First-principles data

hybrid DFT (HSE06) gives a (010)-oriented surface of BaSr4O5 (space group C2/m) (7.3 Å film) a calculated smallest direct gap of 2.775 eV.
DFT (PBEsol) gives the (100) surface of Mg3IrCu (space group Cmcm) (6.7 Å film) (remark: doubtful: the cell's symmetry or starting geometry may have kept it from a lower structure) a density of states within about 0.2 eV of the Fermi level of 0.471 states/eV per atom.
PET-OMat-S (machine-learned potential) predicts that AgGaTe2 (space group P21/c) has a volume of 31 Å³/atom. Experiment gives AgGaTe2 (I-42d) a volume of 29.51 Å³/atom (diffraction).
DFT (r2SCAN) gives a (010)-oriented surface of InGaPAs (space group Pmm2) (10.2 Å film) an electron affinity of 4.1 eV.